DFT results

According to r²SCAN, corundum-type Nb2Mg4O9 has an E_form of -3.0 eV per atom. In experiments on it, the formation enthalpy is -4424 kJ/mol (powder, DSC heat of reaction of MgO with Nb2O5).
At the r2SCAN+rVV10 level, palladium antimonide (PdSb2) (space group Pa-3, #205) shows an E_form of -0.4 eV per atom.
At the r²SCAN level, Ga5As3Te3 (space group Pmm2, #25) shows an E_form of -0.4 eV per atom.
According to r²SCAN, hafnium chromium boride (HfCrB4) (space group P6/mmm, #191) has an E_form of -0.7 eV per atom.
According to HSE06, barium lanthanum aluminum oxide (BaLaAlO4) (space group P212121, #19) has an E_form of -3.2 eV per atom.
According to vdW-DF-cx, La4Sn2I3 (space group P-3m1) has an E_form of -1.1 eV per atom.
At the r²SCAN level, RuMgLaSrO6 (space group P21, #4) shows an E_form of -2.7 eV per atom.
According to r²SCAN, cerium iridium germanide (CeIrGe3) (space group I4mm, #107) has an E_form of -0.7 eV per atom.
According to r²SCAN, SrZrF6 (space group Cmme) has an E_form of -4.2 eV per atom.
According to r2SCAN+rVV10, rubidium tin phosphide (Rb2SnP2) (space group Ibam, #72) has an E_form of -0.5 eV per atom.
According to GGA-PBEsol, intermetallic Pd3Pt2 (space group I4/mmm, #139) has an E_form of 0.0 eV per atom.
According to r2SCAN+rVV10, cesium platinum iodide (Cs2PtI4) (space group P4/mmm, #123) has an E_form of -1.1 eV per atom.
At the r²SCAN level, intermetallic Ca4Hg3Bi (space group I4/mmm, #139) shows an E_form of -0.7 eV per atom.
According to r²SCAN, Cr3La2Sr2SbO12 (space group C2/m, #12) has an E_form of -2.9 eV per atom.
According to r2SCAN+rVV10, Sc2Ni (space group Fd-3m) has an E_form of -0.3 eV per atom.
At the HSEsol level, LaAgF4 (space group P-6) shows an E_form of -3.3 eV per atom.